Computed values

[DFT (r2SCAN)] Cu2Sb-type MnAlGe, under uniaxial strain of -1% in the [100] direction (remark: doubtful): cell volume per atom = 14.8 A^3/atom; vs expt.: unstrained MnAlGe (P4/nmm): volume 15.15 Å³/atom (diffraction)
[PET-OMat-S (machine-learned potential)] MnFe5Pt2 (space group I4/mmm): Hill shear modulus = 51.10 GPa, Hill Young's modulus E_H = 133.8 GPa, single-crystal elastic constant C11 = 225.2 GPa, single-crystal elastic constant C12 = 31.92 GPa, single-crystal elastic constant C13 = 102.8 GPa, single-crystal elastic constant C33 = 133.6 GPa
[DFT (PBEsol)] cubic SrSnO3 (space group Pm-3m): cell volume per atom = 13.4 A^3/atom; vs expt.: SrSnO3 (Pnma): volume 13.13 Å³/atom (diffraction)
[HSE06@PBE] MgTe (space group F-43m), (110) plane strained biaxially by +1%: calculated band gap E_g = 3.11 eV; vs expt.: unstrained MgTe (zincblende, F-43m): band gap 3.4 eV (direct, low temperature)
[PBE0] C18H10F3NO6S4 (space group P-1), pressure: 1 GPa: calculated band gap E_g = 2.43 eV
[optB88-vdW] MgSnBi2 (space group P4/mmm): cell volume per atom = 29.6 A^3/atom
[EAM (force field)] Co2NiAg3 (space group P3m1): single-crystal elastic constant C44 = 37.03 GPa, ν_H = 0.354, isotropic aggregate V_P = 4.450 km/s, v_t (polycrystal) = 2.118 km/s, Debye temperature Θ_D from the average sound velocity = 292.0 K
[hybrid DFT (HSE06)] SrAg2Te2 (space group C2/c): v_t (polycrystal) = 1.395 km/s, Debye temperature Θ_D from the average sound velocity = 147.3 K